DFT results

1. chalcopyrite CuGaTe2: HSE06 hybrid DFT computed band gap 1.37 eV; vs lab value: band gap 1.23 eV (chalcopyrite)
2. PtTe2, sheet, uniaxial strain εxx = +2.25%, x ∥ shortest lattice vector: DFT (PBEsol) computed band gap 0.63 eV
3. tetragonal O3PbTi, (001)-plane biaxial strain: +1%: GW (G0W0 from LDA) computed band gap 3.46 eV
4. SiGe (space group P3m1), +1% biaxial strain in the (10-10) plane: GW (G0W0 from LDA) computed band gap 0.55 eV; vs lab value: Si0.5Ge0.5 (alloy, amorphous): optical gap 1.43 eV (film, hydrogenated a-Si,Ge:H, about 50 at.% Ge, magnetron sputtered, Tauc plot)
5. Ca2F6Sr (space group P-3m1), (0001)-plane biaxial strain: -1.2%: HSE06@PBE computed band gap 9.31 eV
6. LaYPt4Ga4 (space group P4mm), +2% biaxial strain in the (001) plane, other dimensions held: DFT (PBEsol) computed band gap 0.00 eV
7. Cd3S2Se2Zn (space group P3m1): RPBE computed band gap 0.88 eV
8. B2 RuSc, 6 GPa: DFT (PBE) computed band gap 0.00 eV
9. Ba4HfO6 (space group R-3c), uniaxial [0001] strain of +1.5%: HSE06 hybrid DFT computed band gap 4.59 eV
10. As2S3, sheet, +2% uniaxial strain in its plane, at right angles to a shortest lattice vector, other dimensions held: HSE06@PBE computed band gap 2.84 eV
11. AlGaN2 (space group P-4m2): DFT (PBE) computed band gap 2.46 eV
12. HfO6Pb2Zr (space group P4/mmm), in the Pb2ZrTiO6 lattice: DFT-LDA computed band gap 2.28 eV
13. ClPZr (space group P3m1): HSE06@PBE computed band gap 2.51 eV
14. Ag2CuSn (space group Pm): r2SCAN+D3(BJ) computed band gap 0.00 eV
15. CaH2 (space group Pnma), in the SrH2 lattice: HSE06@PBE computed band gap 4.04 eV
16. lead-tin yellow type I (O4Pb2Sn) (space group P42/mbc), 6 GPa: GLLB-SC computed band gap 3.72 eV
17. Mo3S2Te6W (space group Imm2): r2SCAN+rVV10 computed band gap 0.56 eV
18. Ag2AlCu2 (space group Immm), (100)-plane biaxial strain: -1.2%: DFT-LDA computed band gap 0.00 eV
19. Al8CuRh2Ta (space group Cmmm): DFT-LDA computed band gap 0.00 eV
20. NaCl-type INa: GW (G0W0 from PBE) computed band gap 5.60 eV; vs lab value: band gap 5.9 eV (at an uncertain temperature)
21. ilmenite-type MgO3Sn: r2SCAN meta-GGA computed band gap 3.54 eV; vs lab value: MgO3Sn (phase not stated): optical gap 3.38 eV (film, direct allowed, spray-deposited from 1:1 Mg:Sn solution, annealed at 500 C, Tauc plot)
22. BaCdSb2 (space group I4/mmm), (001)-plane biaxial strain: -1.5%: r2SCAN meta-GGA computed band gap 0.00 eV
23. MgZnSe2 (space group Cm): PBE0@PBE computed band gap 3.55 eV
24. Cd3HgS4 (space group P3m1): HSE06@PBE computed band gap 1.31 eV